First-principles data

Within PET-OMAD-S (machine-learned potential), ordered Hf0.75Ti0.25 (space group No. 221) is found to have a V/N of 20.3 Å3/atom.
Within DFT-PBE, CsIn (space group No. 227) is found to have a V/N of 41.6 Å3/atom.
B2 CuSc (space group Pm-3m) was studied in MACE-MPA-0 (machine-learned potential), where its V/N equals 17.3 Å3/atom. Experiment gives it a volume of 17.26 Å³/atom (diffraction).
Within DFT-PBE, baddeleyite (ZrO2) (at 6 GPa) is found to have a V/N of 11.5 Å3/atom. In the lab, ZrO2 (P21/c) at ambient pressure shows a volume of 11.88 Å³/atom (diffraction).
Within DFT-PBEsol, cubic AlP (+2% uniaxial strain along [001]) is found to have a V/N of 20.6 Å3/atom.
Within DFT-r2SCAN, TiGe3 (space group No. 139) is found to have a V/N of 16.9 Å3/atom.
Within DFT-PBEsol, CdSe (space group No. 194) is found to have a V/N of 22.7 Å3/atom. As measured, CdSe (P63mc) has a volume of 28.05 Å³/atom (diffraction).
Within EAM (force field), γ-TiCu is found to have a V/N of 14.8 Å3/atom. In the lab, TiCu (P4/nmm) shows a volume of 14.22 Å³/atom (diffraction).
hexagonal diamond Si (space group No. 194) (+1% uniaxial strain along [11-20]) was studied in DFT-PBEsol, where its V/N equals 20.1 Å3/atom. Measurements on unstrained Si (Fd-3m) find a volume of 20.02 Å³/atom (300 K, diffraction).
Within optB88-vdW, NaCl-type AgCl is found to have a V/N of 21.7 Å3/atom. As measured, AgCl (Fm-3m) has a volume of 21.33 Å³/atom (diffraction).
rock-salt HfC (space group Fm-3m) (at 12 GPa) was studied in DFT-PBE, where its V/N equals 12.0 Å3/atom.
shandite-type Ni3Sn2S2 (space group No. 166) was studied in DFT (LDA), where its V/N equals 15.4 Å3/atom. Experiment gives it a volume of 16.19 Å³/atom (diffraction).
Within PBE+D3(BJ), rock-salt RbI (space group No. 225) is found to have a V/N of 49.1 Å3/atom. When it is measured, the volume is 49.47 Å³/atom (diffraction).
A15 Cr3Si was studied in DFT (LDA), where its V/N equals 10.9 Å3/atom. Measurements on it find a volume of 11.81 Å³/atom (diffraction).
Within DFT-PBEsol, antifluorite Li2Se (-1% biaxial strain in the (111) plane) is found to have a V/N of 17.3 Å3/atom. Measurements on unstrained Li2Se (Fm-3m) find a volume of 18.05 Å³/atom (diffraction).
fcc Rh was studied in SCAN, where its V/N equals 13.5 Å3/atom. As measured, it has a volume of 13.75 Å³/atom (diffraction).